## beta-KBiSe2, r2SCAN+rVV10 optimized structure
HISS results
theoretical E_gap: 2.0 eV
lab value: optical gap = 1.09 eV (at room temperature, by diffuse reflectance, on a powder)

## CoSb3 skutterudite
PBE results
theoretical E_gap: 0.2 eV
lab value: band gap = 0.2 eV (skutterudite, approximate value)

## Sn2P2Se6 (#14)
r2SCAN results
remark: it relaxed far from the starting structure
energy of cohesion: 3.13 eV/atom

## spinel Sn3N4 (Fd-3m), on the r2SCAN structure
HSE06 results
theoretical Eg (direct): 1.64 eV
lab value: band gap = 1.55 eV (γ, spinel)

## Ag2In2GeSe6 (#9)
r2SCANh results
volume per atom: 27 Å³ per atom
lab value: volume = 25.76 Å³/atom (diffraction)

## rocksalt NaF (#225)
HSE06 results
lattice parameter a: 4.642 Å
lab value: a = 4.62 Å (cubic)

## C15 LuRh2 (#227)
r2SCAN results
lattice parameter a: 7.415 Å
lab value: a = 7.416 Å (diffraction)

## Ca(OH)2 (#164)
SCAN results
lattice parameter a: 3.572 Å
cell length c: 4.795 Å
lab value: a = 3.593 Å (portlandite, cadmium iodide type)

## hexagonal close-packed Re
optB88-vdW results
aggregate shear modulus: 170 GPa
isotropic Young's modulus: 440 GPa
isotropic Poisson's ratio: 0.297
elastic stiffness constant C11: 600 GPa
elastic stiffness constant C12: 264 GPa
elastic stiffness constant C13: 219 GPa
lab value: shear modulus = 174.5 GPa (296 K), Young's modulus = 469 GPa (hcp), Poisson's ratio = 0.26 (polycrystal, 298 K), C11 = 616 GPa (single crystal), C12 = 273 GPa (hexagonal, single crystal, 298 K), C13 = 195.9 GPa (hexagonal, single crystal, 293 K, ultrasonic)

## Na2O2 (#189)
r2SCANh results
lattice parameter a: 6.134 Å
cell length c: 4.425 Å
lab value: a = 6.22, c = 4.47 Å (hexagonal)

## BaMn2As2 (I4/mmm)
rev-vdW-DF2 results
formation enthalpy: -0.7 eV/atom

## cubic perovskite KCoF3
optB88-vdW results
remark: without LO-TO splitting
highest optical phonon frequency at Γ: 421 cm^-1
lab value: highest zone-centre phonon = 423 cm⁻¹ (at room temperature, by infrared reflectivity, on a single crystal)

## body-centered cubic Li
r2SCAN results
aggregate shear modulus: 4.54 GPa
isotropic Young's modulus: 12.2 GPa
isotropic Poisson's ratio: 0.344
elastic stiffness constant C11: 14.3 GPa
elastic stiffness constant C12: 12.4 GPa
elastic stiffness constant C13: 12.4 GPa
lab value: shear modulus = 4.2 GPa (β (bcc, A2)), Young's modulus = 10.7 GPa (298 K, Hill average of elastic constants measured by nanoindentation), Poisson's ratio = 0.36 (bcc, polycrystal, derived from measured elastic moduli), C11 = 13.5 GPa (bcc, 298 K), C12 = 11.3 GPa (bcc, single crystal, 298 K, adiabatic)

## Eu3In2P4 (#58)
HSE06+D3 results
spin moment of europium: 6.88 Bohr magnetons

## Hf2InC MAX phase (#194)
revPBE results
P-wave velocity: 4.70 km/s
speed of sound (shear): 2.86 km/s
Debye temperature TD: 357 K
lab value: Debye temperature = 330 K (211 MAX phase, calorimetric)

## FeGe2 (I4/mcm), on the r2SCAN structure
RPA results
formation enthalpy: 0.0 eV/atom